Computed values

In the lab, Cu (Fm-3m) shows a volume of 11.81 Å³/atom (diffraction). At the EAM (force field) level, Cu (Fm-3m) shows an average volume per atom of 12 A^3/atom.

At the MACE-MPA-0 (machine-learned potential) level, monoclinic Ag2CaO2 (C2/c) shows an average volume per atom of 19 A^3/atom.

Experimentally, InP (F-43m) has a volume of 25.03 Å³/atom (diffraction). At the DFT (PBE) level, ZB InP shows an average volume per atom of 26 A^3/atom.

At the PBE+D3 level, trigonal Mg3Li2Au (P-3m1) (+1.5% biaxial strain parallel to (10-10)) shows an average volume per atom of 18 A^3/atom.

Experimentally, Sb2Se2Te (R3m) has a volume of 28.79 Å³/atom (diffraction). At the PBE+D3(BJ) level, Sb2Se2Te (R3m) shows an average volume per atom of 28 A^3/atom.

When MoAl5 (R-3c) is measured, the volume is 15.47 Å³/atom (diffraction). According to DFT (PBE), MoAl5 (R-3c) has an average volume per atom of 15 A^3/atom.

According to MACE-MPA-0 (machine-learned potential), monoclinic IrCo3Si4 (Pm) has an average volume per atom of 12 A^3/atom.

According to DFT (PBE), tetragonal PtCoNiAl (P4mm) has an average volume per atom of 13 A^3/atom.

According to PBE+D3(BJ), hexagonal ordered W0.5Mo0.5S2 (P-6m2) (-2.4% biaxial strain parallel to (0001)) has an average volume per atom of 17 A^3/atom.

At the DFT (PBEsol) level, orthorhombic ordered Sn0.5Si0.5O2 (Cmmm) (under 8 GPa pressure) shows an average volume per atom of 10 A^3/atom.

At the DFT (PBE) level, cubic K2CuBiBr6 (Fm-3m) shows an average volume per atom of 34 A^3/atom.

According to DFT (r2SCAN), CdIn4As4S (R3m) (+0.5% biaxial strain in the (10-10) plane) has an average volume per atom of 28 A^3/atom.